Calculated properties

PBEsol gives NbMoO5 (space group Amm2) (-2.25% biaxial strain in the (001) plane) an average volume per atom of 13.1 Å^3/atom. PBE predicts that InAlAsSb (space group Pmm2, orthorhombic) (+3% biaxial (100) strain at constant perpendicular cell length) (remark: doubtful) has an E_strained − E_unstrained of 15.76 meV/atom. MACE-MPA-0 (machine-learned potential) predicts that SrCu2O2 (space group I41/amd, tetragonal) (+0.8% (001) biaxial strain) has an E_strained − E_unstrained of 0.506 meV/atom and a direction-averaged in-plane stress σ_ip (positive for tension) of 0.666 GPa. GFN1-xTB (tight binding) predicts that MoSSe (space group P3m1, trigonal) (remark: doubtful: it relaxed to a cell whose proportions differ from the given one's by over 8%) has a computed energy band gap of 0.23 eV. Experimentally, MoSSe (P3m1) has an optical gap of 1.68 eV (film, 1 layer, photoluminescence).